DFT results

1. ordered AlP0.75As0.25 in Amm2: r2SCAN ε(0) 9.7
2. LaNi2P2 in I4/mmm, -1% uniaxial strain along [110]: PBE V/N 15.5 Å^3/atom; vs measured: unstrained LaNi2P2 (I4/mmm): volume = 15.47 Å³/atom (diffraction)
3. SrHfO3 in Cmcm: PBE (remark: doubtful: it includes the strain energy of another functional's geometry) enthalpy of formation -3.40 eV atom⁻¹; vs measured: SrHfO3 (Pnma): formation enthalpy = -1784 kJ/mol, or -3.697 eV/atom (298 K, Kubaschewski's thermochemical tables)
4. alpha-quartz SiO2 in P3121, -2% biaxial strain in the (0001) plane: non-SCC DFTB (tight binding) V/N 11.8 Å^3/atom; vs measured: unstrained SiO2 (P3221): volume = 12.54 Å³/atom (diffraction)
5. GaBNP in P-6m2: LDA V/N 15.1 Å^3/atom
6. RbY2CuS4 in Cmcm: PBEsol V/N 22.5 Å^3/atom
7. ZrAg in R-3m: PET-OMat-S (machine-learned potential) θD^el 182.2 K
8. D022 VAl3 in I4/mmm: PW91 Fermi velocity averaged over the Fermi surface 2.106 10⁵ m/s
9. VMn2Al in P42/mmc: PBEsol (remark: doubtful) magnetic moment per atom 0.46 Bohr magnetons per atom; vs measured: VMn2Al (L2_1 Heusler, Fm-3m): saturation moment per atom = 0.5 μB
10. PbGeO2 in P4/nmm: HSE06 theoretical Eg (direct) 2.355 eV
11. B2 NiSi in Pm-3m: PBE V/N 11.4 Å^3/atom; vs measured: NiSi (Pnma): volume = 12.10 Å³/atom (diffraction)
12. Al4PSbAs2 in I-4: HSE06 theoretical Eg (direct) 1.796 eV
13. Ba2PbSnO6 in P4/mmm: MACE-MPA-0 (machine-learned potential) V/N 15.6 Å^3/atom
14. HgMnSSe in P3m1: MACE-MPA-0 (machine-learned potential) (remark: not the ground state) V/N 26.7 Å^3/atom
15. Nb5C2N3 in C2/m: r2SCAN V/N 11.0 Å^3/atom
16. In2SiGeO7 in Cm: MACE-MPA-0+D3(BJ) (machine-learned potential) polycrystalline shear modulus in the Voigt-Reuss-Hill approximation 51.48 GPa, VRH Young's modulus 136.0 GPa, Poisson's ratio from the Hill-averaged bulk and shear moduli 0.321, longitudinal wave speed cL in a polycrystal 6.100 km s⁻¹, polycrystalline transverse sound velocity 3.130 km s⁻¹, θD^el 447.3 K
17. Sc3SnN in Pm-3m: PBEsol bulk modulus B0 118 GPa
18. MnTe in P63/mmc, +1.5% biaxial strain in the (11-20) plane: r2SCAN (remark: doubtful: the gap is so narrow that the bands may be crossed or inverted) theoretical band-gap energy 0.14 eV; vs measured: MnTe (P63/mmc): band gap = 1.3 eV (roughly, an indirect gap, at liquid-helium temperature, on a bulk sample)
19. CdZn6O7 in Imm2, +2.4% biaxial strain in the (010) plane, other dimensions held: LDA (remark: doubtful: the gap is so narrow that the bands may be inverted) directional harmonic mean hole mass ⟨1/mh*⟩⁻¹ 0.173 mₑ
20. wurtzite CdS in P63mc: Stillinger-Weber (force field) relative energy E_rel vs. the R3m (form 1) polymorph 0.00 meV atom⁻¹
21. CuPt-ordered In0.5Ga0.5Sb, +2% biaxial strain in the (11-20) plane: PET-OMat-S (machine-learned potential) strain energy per atom 6.389 meV atom⁻¹, mean in-plane normal stress in the tension-positive convention 1.490 GPa
22. BaHI in P4/nmm: PBE directional harmonic mean hole mass ⟨1/mh*⟩⁻¹ 0.683 mₑ
23. SnSO5 in Pnma, on the lattice of TiSO5: PBE0 theoretical Eg (direct) 3.305 eV
24. CaH4As2O8 in P-1: PBE cell parameter a 5.768 angstrom, b-axis length 7.972 angstrom, cell length c 8.770 angstrom, mass density 3.076 g cm⁻³, average nearest-neighbour interatomic distance 1.365 angstrom; vs measured: a = 8.558, b = 7.697, c = 5.721 Å (single crystal, single-crystal diffraction, on the paper's own axes)
25. Cd3S2Se in Cm, -1.5% biaxial strain in the (100) plane: PBEsol cell parameter a 15.69 angstrom, b-axis length 4.126 angstrom, cell length c 9.809 angstrom, mass density 5.193 g cm⁻³, average nearest-neighbour interatomic distance 2.534 angstrom, shortest Cd–neighbor distance in the first coordination shell 2.513 angstrom
26. CuZnO2 in P-4m2: PBE DOS within ~0.2 eV of EF 0.626 states/eV per atom, Fermi velocity averaged over the Fermi surface 1.897 10⁵ m/s, spin polarization around the Fermi energy -46.27 %, largest atomic spin magnetic moment 0.513 μ_B
27. 8H-SiC: GFN1-xTB (tight binding) V/N 11.3 Å^3/atom; vs measured: volume = 10.34 Å³/atom (8-layer polytype, diffraction)
28. Ga3As2Sb in Imm2, on the lattice of In3As2Sb: PET-OMAD-S (machine-learned potential) bulk modulus B0 18 GPa
29. AlBN2 in P3m1: PBEsol electron band mass 0.49 mₑ
30. SnO2 in P42/nmc: vdW-DF-cx minimum optical phonon frequency ω_min at the Γ point (imaginary modes negative) 74.96 cm-1
31. rhombohedral FeF3 in R-3c: PBEsol largest atomic spin magnetic moment 4.004 μ_B; vs measured: ordered moment = 4.45 μB (rhombohedral, for Fe, neutron diffraction)
32. Hf8C5 in R-3m, -2% biaxial strain in the (0001) plane: r2SCAN cell parameter a 6.412 angstrom, cell length c 16.13 angstrom, mass density 12.91 g cm⁻³, average nearest-neighbour interatomic distance 2.246 angstrom, shortest C–neighbor distance in the first coordination shell 2.233 angstrom, longest C–neighbour distance in the first coordination sphere 2.293 angstrom